Calculated properties

At the SOGGA level, MnGaAl3 (Imma) (spins ferromagnetic) shows a mean atomic volume of 15.1 Å³/atom.
At the MACE-MPA-0+D3(BJ) (machine-learned potential) level, Mg4O7Zn3 (No. 166) (-3% biaxial strain in the (0001) plane) shows a mean atomic volume of 9.2 Å³/atom.
According to SevenNet-l3i5 (machine-learned potential), ClFRb (No. 139) has a mean atomic volume of 26.2 Å³/atom.
At the EAM (force field) level, Ni4Ta3 (No. 139) (-1.6% biaxial strain in the (110) plane) (remark: doubtful: it relaxed to a cell whose proportions differ from the given one's by over 8%) shows a mean atomic volume of 13.2 Å³/atom.
At the r²SCAN level, Ge2RuSn3Y3 (No. 189) (-0.75% uniaxial strain along [1-100]) shows a mean atomic volume of 22.5 Å³/atom.
As measured, BaTiO3 (Amm2) has a volume of 12.87 Å³/atom (diffraction). At the rigid-ion Morse (force field) level, orthorhombic barium titanate (remark: doubtful) shows a mean atomic volume of 12.8 Å³/atom.
According to r²SCAN, Sc3Ni (Cmcm) has a mean atomic volume of 20.8 Å³/atom.
According to MACE-MPA-0 (machine-learned potential), Mn2Mo3Ni3Pt2 (No. 123) (+2% biaxial strain in the (110) plane) has a mean atomic volume of 14.1 Å³/atom.
Measurements on unstrained ZrB2 (P6/mmm) find a volume of 10.18 Å³/atom (diffraction). At the MS-PBEl level, AlB2-type zirconium diboride (-1% uniaxial strain along [0001]) shows a mean atomic volume of 10.2 Å³/atom.
According to PET-OMAD-S (machine-learned potential), Pb3Se4Sn3Te2 (No. 12) has a mean atomic volume of 29.1 Å³/atom.
At the HSE06 level, Au2AlGaO4 (R-3m) shows a mean atomic volume of 11.6 Å³/atom.
At the PBEsol level, Cs2PdMgBr6 (I4/mmm) shows a mean atomic volume of 31.4 Å³/atom.